First-principles data

When the (110) surface of K6Cl5Br (P2/m) (3.9 Å film) is calculated with HSE06, the E_vac − E_VBM is 6.47 eV.

When TaVS5 (Pmm2) is calculated with optB88-vdW, the calculated energy band gap is 0.00 eV.

We ran rev-vdW-DF2 on a free-standing 2D crystal of alpha-GeS (thickness of 2 layers) and found that its cleavage energy E_cl is 0.54 J m-2.

We ran LDA on the (1 1 0) Fe2CoNi surface (Pmmm) (6.1 Å thick layer) and found that its N(E) within ~0.2 eV of E_F is 1.187 states/eV per atom, its spin polarization around the Fermi energy is -54.59 % and its max. atomic spin moment m_s is 2.729 Bohr magnetons.

We ran PBE0 on Cd4TeSe3 (P-43m) and found that its calculated energy band gap is 1.91 eV.

We ran PBE on the (110) surface of rock-salt SnSe (Fm-3m) (18.9 Å film) and found that its calculated energy band gap is 0.00 eV. Experiment gives bulk SnSe (orthorhombic GeS type, Pnma) a band gap of 0.9 eV.

We ran Stillinger-Weber (force field) on Zn4SeS3 (P-43m) and found that its max. Γ phonon freq. (computed cell) is 452.5 cm-1 and its mixing enthalpy with respect to F-43m ZnS and F-43m ZnSe is 11.78 meV atom⁻¹.

When Ga2SeS (P3m1) is calculated with HSE06@PBE, the calculated energy band gap is 1.95 eV.